First-principles data

At the r2SCAN level, CsCl-type MgSc shows a cell volume per atom of 23 Å3/atom.
At the HSE06+D3(BJ) level, BaAgSF (P4/nmm, #129) shows a calculated bandgap energy of 2.7 eV.
According to MACE-MPA-0 (machine-learned potential), SrGaSnH (P3m1, #156) ((0001) plane strained biaxially by -0.8%) (remark: without LO-TO splitting) has a highest-frequency Γ mode without LO–TO splitting of 1126 cm⁻¹.
According to PBEsol, D022 NbAl3 (I4/mmm) has a D_calc of 4.609 g/cc, a mean nearest-neighbor separation of 2.704 Å, an a-axis lattice constant of 3.823 Å, a lattice constant c of 8.569 Å and an average Al-site bond length (12 nearest neighbors) of 2.815 Å. Measurements on it find a = 3.845, c = 8.601 Å (diffraction). Measurements on NbAl3 (DO22, I4/mmm) find a density of 4.5 g/cm³ (approximate).